First-principles data

With r²SCAN, we obtain for ClHZr in R-3m, No. 166 a cell volume per atom of 15.7 Å^3/atom. Calculations on ClF4Rb in I4/mcm, No. 140 with r2SCAN+rVV10 yield a cell volume per atom of 18.1 Å^3/atom. Calculations on Ba4Hf3O12Po in R-3, No. 148 with HSE yield a cell volume per atom of 15.1 Å^3/atom. With r2SCAN+rVV10, we obtain for CaO6PbTi2 in Pmc2_1, No. 26 a cell volume per atom of 11.7 Å^3/atom. Calculations on orthorhombic potassium thioantimonate with r2SCAN+rVV10 yield a cell volume per atom of 28.4 Å^3/atom. When K3SbS4 (Cmc21) is measured, the volume is 29.12 Å³/atom (diffraction). Calculations on GeHgSe3 in C222, No. 21 with r2SCAN+rVV10 yield a cell volume per atom of 27.2 Å^3/atom. Calculations on AsKSe2 in P-1, No. 2 with r2SCAN+rVV10 yield a cell volume per atom of 30.2 Å^3/atom. In experiments on AsKSe2 (P1), the volume is 30.79 Å³/atom (diffraction). Calculations on CuSTl in P4/nmm, No. 129 with r²SCAN yield a cell volume per atom of 21.3 Å^3/atom. Calculations on CuLiO6Ta2 in R3, No. 146 with HSE yield a cell volume per atom of 10.8 Å^3/atom. Calculations on RuSn2 in I4/mcm, No. 140 with r²SCAN yield a cell volume per atom of 19.6 Å^3/atom. When it is measured, the volume is 19.37 Å³/atom (diffraction). With r2SCAN+rVV10, we obtain for Li4BaBi2Te in P4/mmm a cell volume per atom of 26.5 Å^3/atom. With r²SCAN, we obtain for GaKSi in P6_3/mmc, No. 194 a cell volume per atom of 27.0 Å^3/atom. Calculations on BHg3O3 in R-3c, No. 167 with r²SCAN yield a cell volume per atom of 19.3 Å^3/atom. With rev-vdW-DF2, we obtain for merenskyite (palladium ditelluride) a cell volume per atom of 24.7 Å^3/atom. Experimentally, PdTe2 (P-3m1) has a volume of 23.90 Å³/atom (113 K, diffraction). Calculations on Ba3O5Sc2Te in P4/mmm, No. 123 with r²SCAN yield a cell volume per atom of 19.1 Å^3/atom. With r2SCAN+rVV10, we obtain for TlLaTe2 in R-3m a cell volume per atom of 37.3 Å^3/atom. Calculations on BN2Sm in R-3m, No. 166 with r²SCAN yield a cell volume per atom of 15.2 Å^3/atom. With r2SCAN+rVV10, we obtain for HNb3Te2 in Imm2, No. 44 a cell volume per atom of 19.4 Å^3/atom. Calculations on C2LuU in R-3m, No. 166 with r²SCAN yield a cell volume per atom of 15.4 Å^3/atom. Calculations on AlCOSc in P-3m1, No. 164 with r²SCAN yield a cell volume per atom of 11.7 Å^3/atom. As measured, AlCOSc (R-3m) has a volume of 11.55 Å³/atom (293 K, diffraction). Calculations on Cl2NbS2 in C2/m, No. 12 with r2SCAN+D4 yield a cell volume per atom of 22.0 Å^3/atom. Experimentally, it has a volume of 21.75 Å³/atom (diffraction). Calculations on BaHg2Mg2 in I4/mmm, No. 139 with GGA-PBEsol yield a cell volume per atom of 27.4 Å^3/atom. With r2SCAN+rVV10, we obtain for Na2Se2Sr in P-3m1, No. 164 a cell volume per atom of 27.3 Å^3/atom. With r²SCAN, we obtain for LiZnVO4 in Ima2 a cell volume per atom of 10.3 Å^3/atom. With r²SCAN, we obtain for LiSrCo4Si4 in P4/mmm a cell volume per atom of 15.1 Å^3/atom. Calculations on Tl3VSe4 in I-43m with r2SCAN+rVV10 yield a cell volume per atom of 28.9 Å^3/atom. With r²SCAN, we obtain for Nb4NiSi in P4/mcc, No. 124 a cell volume per atom of 15.9 Å^3/atom. Calculations on Be4CuV in F-43m, No. 216 with r²SCAN yield a cell volume per atom of 9.7 Å^3/atom. Calculations on Cd2InLi2 in P4/mbm, No. 127 with r²SCAN yield a cell volume per atom of 19.9 Å^3/atom. Calculations on Ni2SbTe2 in P6_3/mmc, No. 194 with r2SCAN+rVV10 yield a cell volume per atom of 20.8 Å^3/atom. Experiment gives Ni2SbTe2 (P63/mmc) a volume of 20.75 Å³/atom (diffraction). Calculations on AgCdAl8 in P4mm with r²SCAN yield a cell volume per atom of 16.6 Å^3/atom. With r²SCAN, we obtain for CsO6VW in P4_1, No. 76 a cell volume per atom of 14.8 Å^3/atom.